## BaSrCl4 (space group P4/mmm)
LDA results
average electron effective mass: 0.44 m₀

## LaAu<sub>4</sub>Ga<sub>3</sub> (space group P4/mmm)
TM results
remark: doubtful: the cell isn't fully relaxed
E<sub>f</sub>: -0.4 eV/atom

## Ni<sub>2</sub>CuAl (space group P4/mmm)
HISS results
elastic-constant Debye temperature T<sub>D</sub>: 467.7 K

## ScInTe<sub>2</sub> (space group R-3m)
HSE06 results
remark: without LO-TO splitting
highest phonon wavenumber at q = 0 (without LO–TO splitting): 242 cm^-1

## Hf<sub>5</sub>Si<sub>3</sub> (space group P6<sub>3</sub>/mcm)
LDA results
DOS near E<sub>F</sub> (about ±0.4 eV): 0.499 states/eV per atom

## NpSO<sub>5</sub>, freestanding sheet, both in-plane lattice constants changed by +1.2%
r2SCAN results
maximum local spin moment: 1.127 μB

## Cs<sub>3</sub>AgGe<sub>4</sub> (space group Pmmn)
HSE06@PBE results
calculated bandgap: 1.4 eV

## MgGaInSe<sub>2</sub>STe (space group P1)
PET-MAD-S 1.6 (machine-learned potential) results
V/N: 28 Å³ per atom

## Ba<sub>2</sub>Sc<sub>2</sub>O<sub>5</sub> (space group Pbam), 8 GPa
HSE06 results
calculated smallest direct gap: 4.474 eV
median optical transition energy: 10.56 eV

## BaCaAl<sub>4</sub>Se<sub>4</sub>Te<sub>4</sub> (space group C222), under uniaxial strain of +1.5% in the [010] direction
r2SCAN results
V/N: 31 Å³ per atom

## W2S2SeTe (space group P3m1), -1% biaxial strain in the (0001) plane
rev-vdW-DF2 results
strain energy: 3.179 meV/atom
average in-plane normal stress (+ tensile, − compressive): -2.461 GPa

## SmSF (space group P4/nmm), 8 GPa
r2SCAN results
magnetization M: 1.7 μB per atom

## Cu4SnGeTe6 (space group Cm), -0.5% uniaxial strain along [010]
PBEsol results
DOS near E<sub>F</sub> (about ±0.4 eV): 0.236 states/eV per atom
strain energy: 0.158 meV/atom
uniaxial normal stress (compression negative): -0.347 GPa

## GaBP2 (space group P3m1), +1.6% biaxial strain in the (11-20) plane
PET-MAD-S 1.6 (machine-learned potential) results
strain energy: 6.947 meV/atom
average in-plane normal stress (+ tensile, − compressive): 4.280 GPa

## LaTaN<sub>2</sub>O (space group Fmmm), under uniaxial strain of +3% in the [100] direction, other dimensions fixed
HSE06 results
calculated smallest direct gap: 1.601 eV
hole effective mass (harmonic mean over directions): 2.084 m₀
strain energy: 13.54 meV/atom
uniaxial normal stress (compression negative): 10.99 GPa
experiment: unstrained LaTaN2O (alloy, Imma): band gap 2.0 eV (optical measurement)

## Zr<sub>4</sub>HfWN<sub>6</sub> (space group C2/m)
r2SCAN results
V/N: 13 Å³ per atom